First-principles data

| compound | symmetry | case | theory | remark | result | observed |
|---|---|---|---|---|---|---|
| orthorhombic EuMnO$_3$ | - | - | r2SCAN | - | a-axis length 5.417 Å; b-axis lattice constant 7.674 Å; cell parameter along the c axis 5.395 Å | a = 5.866, b = 7.448, c = 5.34 Å (diffraction, on the paper's own axes) |
| L21 Cu$_2$NiSn | - | - | BEEF-vdW | - | a-axis length 6.126 Å | a = 5.92 Å (Cu2AlMn type (L21)) |
| cubic Dy$_2$O$_3$ | - | - | HSEsol | 4f levels left out | computed VBM–CBM gap 5.5 eV | band gap = 5.0 eV |
| manganese boride (MnB$_4$) | P2$_1$/c | - | HSEsol | - | average volume per atom 7 Å^3/atom | MnB4 (C2/m): volume = 7.33 Å³/atom (diffraction) |
| erbium silicide (ErSi) | Cmcm | - | HSE06 | - | average volume per atom 21 Å^3/atom | volume = 20.52 Å³/atom (diffraction) |
| Li$_2$GeO$_3$ | Cmc2$_1$ | - | SCAN | - | incompressibility 78 GPa | - |
| D023 HfAl3 | I4/mmm | - | vdW-DF-cx | - | a-axis length 3.979 Å; cell parameter along the c axis 17.092 Å | a = 3.89 Å (TiAl3 type (DO22), high-temperature form) |
| cesium gadolinium cadmium selenide (CsGdCdSe$_3$) | Cmcm | - | vdW-DF3-opt2 | - | E$_{form}$ -1.4 eV atom⁻¹ | - |
| ilmenite NiTiO3 | R-3 | - | PBEsol | - | highest zone-center phonon frequency with LO-TO splitting 677 1/cm | - |
| LuNi$_2$B$_2$C | I4/mmm | - | r2SCAN+rVV10 | - | total magnetic moment per atom 0.0 μB per atom | - |
| manganese boride (Mn$_3$B$_4$) | Immm | - | rev-vdW-DF2 | - | E$_{form}$ -0.4 eV atom⁻¹ | formation enthalpy = -236.4 kJ/mol (orthorhombic, 298 K) |
| millerite (NiS) | R3m | - | r2SCAN+rVV10 | - | a-axis length 9.465 Å; cell parameter along the c axis 3.120 Å | a = 9.616, c = 3.152 Å (millerite) |
| gadolinium silicide (Gd$_5$Si$_3$) | P6$_3$/mcm | - | vdW-DF3-opt2 | - | μ$_{spin}$(Gd) 7.11 Bohr magnetons | - |
| B1 AgCl | - | - | RPBE | - | static dielectric constant ε$_0$ 27 | static permittivity = 11.2 (293 K, at 10 kHz) |
| B4C | Cm | - | PBE | - | longitudinal sound speed c$_l$ 14.1 km/s; transverse sound velocity v$_t$ 8.87 km/s; Debye temperature T$_D$ 1495 K | B4C (R-3m): transverse speed of sound = 8.87 km/s (ceramic, ultrasonic), Debye temperature = 1370 K (calorimetric); B4C (rhombohedral, R-3m): longitudinal speed of sound = 13780 m/s (300 K, nominally B4C) |
| strontium tin selenide (SrSn$_2$Se$_4$) | Fdd2 | - | B3LYP | it relaxed far from the starting structure | computed VBM–CBM gap 2.6 eV | - |
| pyrochlore La$_2$Zr$_2$O$_7$ | - | - | LAK | - | elastic constant C$_{33}$ 276 GPa; elastic constant C$_{44}$ 90.4 GPa; elastic constant C$_{66}$ 90.4 GPa | - |
| Ca$_4$GdO(BO$_3$)$_3$ | Cm | - | revPBE+D3 | of the electrons alone, at long wavelengths | RI 1.80; refractive index anisotropy (Δn) 0.0372 | size of the birefringence = 0.033 (single crystal, at 1064 nm) |
| Ruddlesden-Popper Ba$_2$ZrS$_4$ | - | - | r2SCAN | - | average volume per atom 28 Å^3/atom | - |
| Ba2YInTe5 | Cmc21 | on the r2SCAN+rVV10 structure | G0W0 and the Wannier-Mott model, for the lowest exciton, which may be dark or indirect | with the binding by the Wannier–Mott model | computed E$_g$,opt 1.75 eV | band gap = 1.36 eV (powder, diffuse reflectance) |
| LaCuOS | P4/nmm | on the r2SCAN structure | an optimally tuned hybrid with spin-orbit coupling | - | computed VBM–CBM gap 3.2 eV | band gap = 3.14 eV (tetragonal layered LaCuOS-type, powder, optical absorption edge) |
| cesium silver titanium sulfide (Cs$_2$Ag$_2$TiS$_4$) | P4$_2$/mcm | - | SCAN | - | average volume per atom 28 Å^3/atom | volume = 27.35 Å³/atom (153 K, diffraction) |
| rubidium osmium oxide (RbOs$_2$O$_6$) | Fd-3m | - | r2SCAN | - | μ$_{spin}$(Os) 0.66 Bohr magnetons | - |
| nickel sulfide (Ni$_3$S$_4$) | Fd-3m | - | vdW-DF-cx | - | E$_{form}$ -0.5 eV atom⁻¹ | formation enthalpy = -301.2 kJ/mol (298 K) |